Calculated properties

With PBE, we obtain for Rb2CuVS4 [Fddd] a formation energy of -1.0 eV per atom.
With r2SCAN, we obtain for Na2CoO3 [Cmc2_1] a largest atomic moment of 2.80 μB, a magnetisation of 0.00 T and a lead of parallel spins over the best other order of -308 meV per magnetic atom.
With r2SCANh, we obtain for ZnGaBS4 [I-4] a theoretical least direct gap of 3.71 eV and a density of 3.63 g/cm³.
Calculations on Re3SiAs6 [Fmm2] with r2SCAN+rVV10 yield a volume of 16 Å³ per atom.
With r2SCAN, we obtain for Fe3NiBeSi3 [R3] a magnetic moment of 0.5 μB per atom.
With r2SCAN+U+rVV10, we obtain for ZnFeInO4 [R3m] a largest atomic moment of 3.81 μB, a magnetisation of 0.00 T and a lead of parallel spins over the best other order of -201 meV per magnetic atom.
Calculations on Gd3Au4Ge4 [Immm] with r2SCAN yield a volume of 20 Å³ per atom.
With r2SCAN, we obtain for cubic antiperovskite Rb3AuO a magnetic moment of 0.0 μB per atom.
With r2SCAN+rVV10, we obtain for TlHg3O2F3 [Cmc2_1] a density of 10.06 g/cm³ and a cohesive energy of 2.61 eV/atom.
Calculations on LiReOs2 [Fm-3m] with r2SCAN yield a shear modulus of 139 GPa and a Young's modulus of 362 GPa.
Calculations on Ta3ReS6 [P6_322] with r2SCAN yield a bulk modulus of 133 GPa.
With r2SCAN, we obtain for LiWO2 [P-1] a magnetic moment of 0.0 μB per atom.
With HSE06, we obtain for LuZn3GaO6 [R3m] a theoretical least direct gap of 3.27 eV, a density of 6.73 g/cm³ and an energy above competing phases of 23 meV/atom.
With r2SCAN, we obtain for Sc9Be4Si8Te3 [P-62m] a volume of 18 Å³ per atom.
Calculations on NaCuZrSe3 [Cmcm] with PBE yield a formation energy of -1.1 eV per atom.
Calculations on tetragonal CsN3 with r2SCAN yield a density of 3.33 g/cm³ and an energy above competing phases of -12 meV/atom. As measured, it has a density of 3.5 g/cm³ (approximate).
With r2SCAN, we obtain for Na2FeSiSe4 [I-4] a largest atomic moment of 3.34 μB, a magnetisation of 0.00 T and a lead of parallel spins over the best other order of -2 meV per magnetic atom.
Calculations on FeNi [Pnma] with PBE yield a volume of 11 Å³ per atom. Experiment gives FeNi (P4/mmm) a volume of 11.49 Å³/atom (diffraction).
With r2SCAN, we obtain for Co3Be4As [R-3m] a volume of 9 Å³ per atom.
With r2SCAN+rVV10, we obtain for Tl3SbTeSe2 [Cm] a shear modulus of 7 GPa and a Young's modulus of 19 GPa.
With r2SCAN, we obtain for Sr2CaMoO6 [P2_1/c] a density of 4.90 g/cm³, an energy above competing phases of -31 meV/atom and a cohesive energy of 5.77 eV/atom.
With PBE, we obtain for LiPtAl2O4 [P-3m1] a theoretical band gap of 0.0 eV.
Calculations on Cr2TaWO8 [P2] with r2SCAN yield a largest atomic moment of 2.57 μB, a magnetisation of 0.64 T and a lead of parallel spins over the best other order of 18 meV per magnetic atom.
With r2SCAN, we obtain for LiFeSe2 [Pc] a density of 4.10 g/cm³ and a cohesive energy of 3.48 eV/atom.